- Ba-Pt-Cd compound BaPtCd (P4/nmm): r²SCAN energy above the lowest-energy combination of other phases 44 meV/atom
- Nb Σ3(112) with two B: VASP (PBEsol) GB energy -0.348 J/m2, segregation energy E$_{seg}$ -0.496 eV per solute, embrittling potency 0.216 eV per solute
- Mg(fluoropyrazine)[Pt(CN)4] at +0.9% strain: our DFT code (PBE-D4) binding energy E$_{b}$ of adsorbed SO$_{2}$ 68.6 kJ/mol, binding energy E$_{b}$ of adsorbed CO$_{2}$ 38.0 kJ/mol, density 1.70 g cm⁻³, limiting pore diameter 4.2 Å
- Ac$_{2}$O$_{3}$ (actinium(III) oxide) (P$\bar{3}$m1): GW (G0W0 from r²SCAN) computed E$_{gap}$ 5.24 eV
- K2Ca2Si2O7 (P-31m): r²SCAN total magnetic moment per atom 0.00 μB per atom
- Zr-Pd compound Zr$_{7}$Pd$_{13}$ (P$\bar{1}$), spin-paired calculation: r²SCAN density 9.73 g cm⁻³, E$_{coh}$ 5.39 eV per atom, density of states at the Fermi level 0.451 per eV per atom
- yttrium nickel ruthenium germanide YNiRuGe$_{2}$ (I$\bar{4}$m2), (1 0 3)-oriented surface, spin-paired calculation: r²SCAN surface formation energy 1.32 J/m2
- defect chalcopyrite cadmium aluminum selenide: r²SCAN computed E$_{g}$^dir 2.67 eV; vs expt.: band gap = 2.95 eV (single crystal, 295 K, transmittance and reflectance)
- PbLaO$_{2}$Br (Cmcm), (0 1 0)-oriented surface: r²SCAN+rVV10 electron affinity (semilocal DFT) 2.96 eV, ionisation potential from a semi-local functional 6.24 eV
- Cd$_{2}$SbO$_{2}$(PO$_{4}$) (Cmc2$_{1}$): HSE average volume per atom 14.0 Å³ per atom
- CsLiWO$_{4}$ (caesium lithium tungstate) (I$\bar{4}$): r²SCAN average volume per atom 20.7 Å³ per atom
- crystal of CuI grown at anion share 0.8 and a temperature of 100 °C, with lithium doping of 10^17.9 per cm³: HSE (33% exact exchange) with PBEsol spin-orbit shift acceptor level E$_{A}$ 0.150 eV
- Ba-Sc-Rh compound Ba$_{2}$ScRh$_{3}$ (R$\bar{3}$m), (10$\bar{1}$1)-oriented surface, alternative termination: r²SCAN surface formation energy 0.54 J/m2
- NaOH (caustic soda) (P2$_{1}$): r²SCAN+rVV10 average volume per atom 9.5 Å³ per atom; vs expt.: NaOH (P21/m): volume = 10.98 Å³/atom (diffraction)
- cesium rubidium zinc oxide CsRb$_{3}$Zn$_{2}$O$_{4}$ (Cm): r²SCAN computed E$_{gap}$ 2.61 eV
- LaIrP (I41md): r²SCAN density 9.71 g cm⁻³, energy above the lowest-energy combination of other phases 36 meV/atom, E$_{coh}$ 6.14 eV per atom, density of states at the Fermi level 0.53 per eV per atom
- OsAl (Pm-3m): r²SCAN computed E$_{gap}$ 0.00 eV; vs expt.: band gap = 0 eV (a metal, no gap)
- Bi$_{2}$ZnTiO$_{6}$ (bismuth zinc titanate) (I4mm), (1 1 0)-oriented surface: HSE06, with the vacuum from r²SCAN+rVV10 ionisation energy calculated with HSE06 6.05 eV, electron affinity (EA) from the HSE06 hybrid functional 3.31 eV
- GaOCl (Pca21): r²SCAN+rVV10 ΔH$_{f}$ -1.80 eV per atom
- NaNiGe (P4/nmm), (001) surface, no spin: r²SCAN+rVV10 WF 2.02 eV
- Si: silicon with 3 Si added, in charge state +2, structure ec8834: our DFT code (PBEsol) ΔE vs. initial structure 0.30 eV
- lithium yttrium telluride LiYTe$_{2}$ (P$\bar{3}$m1): r²SCAN+rVV10 ΔH$_{f}$ -1.53 eV per atom
- TiN/AlN/GaN structure under −2.2% strain with a 13-monolayer AlN barrier and In in channel plane 2: our DFT code (LDA) (remark: planes in order from the GaN) n$_{s}$ 28.5 10¹²/cm², minimum intralayer buckling δ$_{min}$ of the nitride planes 0.58 Å, depth of the channel electron gas 3.44 Å, subband energy separation 1.10 eV
- Sr3NdNi4 (R-3m): a learned potential, on slabs that it relaxed and DFT didn't mean surface energy γ of the equilibrium morphology (slabs relaxed by ML force field, not by DFT) 0.69 J/m2, surface area share of the dominant form in the equilibrium morphology (slabs relaxed by ML potential, not DFT) 42 %, equilibrium crystal shape (ECS) flatness (slabs relaxed by ML potential, not DFT) 1.89, elongation of the Wulff construction from slabs optimized with a machine learning interatomic potential but not with DFT 1, sphericity of the equilibrium crystal shape from slabs relaxed with a machine-learning potential rather than DFT 0.88
- crystal of GaSb grown at anion share 0.5 and a temperature of 450 °C, with zinc doping of 10^19 per cm³: VASP (PBEsol) (remark: in holes, at the solubility limit) common logarithm of the doping limit per cubic centimetre 20.52
- Mg-doped Al$_{24}$Ga$_{12}$N$_{36}$: HSE06 configuration-coordinate curves (equal parabolas), with PBE+U band edges corrected to HSE06 nonradiative hole capture barrier 0.0181 eV
- BaZnSiO$_{4}$ (barium zinc orthosilicate) (P6$_{3}$): r²SCAN ΔH$_{f}$ -2.79 eV per atom
- crystal of GaSb grown at anion share 1 and a temperature of 700 °C, with beryllium doping of 10^18.85 per cm³: VASP (PBEsol) log₁₀ of the hole density in cm⁻³ 19.26, acceptor level E$_{A}$ 0.0100 eV, solute supersaturation Δμ -0.712 eV
- sodium scandium bromide Na$_{3}$ScBr$_{6}$ (P$\bar{3}$1c): r²SCAN+rVV10 density 3.40 g cm⁻³, energy above the lowest-energy combination of other phases 13 meV/atom, E$_{coh}$ 3.50 eV per atom
- BaTh4Co4(001) surface (Pmmn, No. 59), spin polarization neglected: r²SCAN+rVV10 WF 2.59 eV
- ZrSiTe (zirconium silicon telluride) (Cmcm), (0 1 0)-oriented surface: GGA-PBE WF 4.73 eV
- SrBiO2I (Cmcm): r²SCAN ΔH$_{f}$ -2.02 eV per atom